Calculated properties

[r²SCAN] perovskite ErLaO3: V/N = 15 Å3/atom [expt.: volume 15.00 Å³/atom (diffraction)]
[r²SCAN] SnInTe (space group R-3m, No. 166): V/N = 37 Å3/atom
[r²SCAN] AlFe6Ge (space group R-3m, No. 166): V/N = 12 Å3/atom
[r²SCAN] BeCdSe2 (space group I-42d, No. 122): V/N = 22 Å3/atom
[r2SCAN-L] Ni3CoSi4 (space group P21/m, No. 11): V/N = 12 Å3/atom
[r²SCAN] AlTi2Sb3 (space group P-4m2, No. 115): V/N = 20 Å3/atom
[r²SCAN] IrTiGe (space group Ima2, No. 46): V/N = 15 Å3/atom
[r²SCAN] Mn4SiP (space group Pnma): V/N = 13 Å3/atom
[r²SCAN] MnW15B16 (space group C2, No. 5): V/N = 10 Å3/atom
[r²SCAN] KMgAsO4 (space group R-3): V/N = 15 Å3/atom
[GGA-PBEsol] Ta3NaN5 (space group Cmcm, No. 63): V/N = 12 Å3/atom [expt.: volume 11.69 Å³/atom (diffraction)]
[r²SCAN] Sc2Ni15Cu2 (space group R-3m): V/N = 12 Å3/atom
[r²SCAN] GaZrRh2 (space group I4/mmm, No. 139): V/N = 16 Å3/atom
[r²SCAN] GaHgSbTe (space group Pmn21, No. 31): V/N = 32 Å3/atom
[r²SCAN] Al2Rh3Nb (space group P-3m1, No. 164): V/N = 14 Å3/atom
[r²SCAN] SnMg7 (space group P-6m2, No. 187): V/N = 23 Å3/atom